Simulation summary

Pt (Fm-3m) | DFT (PBEsol) | B$_0$ 293 GPa; vs lab value: bulk modulus 278.3 GPa (fcc)
B1 LaN | PET-OMat-S (machine-learned potential) | B$_0$ 118 GPa; vs lab value: bulk modulus 135 GPa (rocksalt (B1), powder, 300 K, high-pressure XRD)
tetragonal InBP$_2$ (P-4m2) | DFT (PBE) | B$_0$ 93 GPa
CaPd5 (P6/mmm) | DFT (PBE) | B$_0$ 116 GPa
orthorhombic Fe$_3$CoNi$_8$ (Pmmm) | MEAM (force field) | B$_0$ 189 GPa
L12 Cu$_3$Ag (Pm-3m) | AM05 | B$_0$ 159 GPa
orthorhombic Co$_3$Cu$_2$ (Immm) | MACE-MPA-0 (machine-learned potential) | B$_0$ 169 GPa
orthorhombic GeTaCSn (Pmm2) | PET-OMat-S (machine-learned potential) (remark: doubtful: it relaxed to a cell whose proportions differ from the given one's by over 8%) | B$_0$ 69 GPa
WReO6 (P4/mmm) | DFT (PBE) | B$_0$ 238 GPa
B2 VRu (Pm-3m) | DFT-LDA | B$_0$ 293 GPa
Pd2FeNiO4 (C2/m) | PET-OMat-S (machine-learned potential) | B$_0$ 149 GPa
hexagonal ordered Si$_{0.5}$Ge$_{0.5}$ (P6$_3$/mmc) | DFT (PBEsol) | B$_0$ 74 GPa
CoAlCu2 (P4mm) | EAM (force field) (remark: doubtful: it relaxed to a cell whose proportions differ from the given one's by over 8%) | B$_0$ 106 GPa
monoclinic Pb$_6$Zn$_2$S$_3$Se$_5$ (Pm) | PET-OMAD-S (machine-learned potential) | B$_0$ 44 GPa
monoclinic ZnSnSe$_2$ (Pm) | DFT (PBEsol) | B$_0$ 35 GPa
Sn3As4 (P-43m) | DFT-LDA | B$_0$ 46 GPa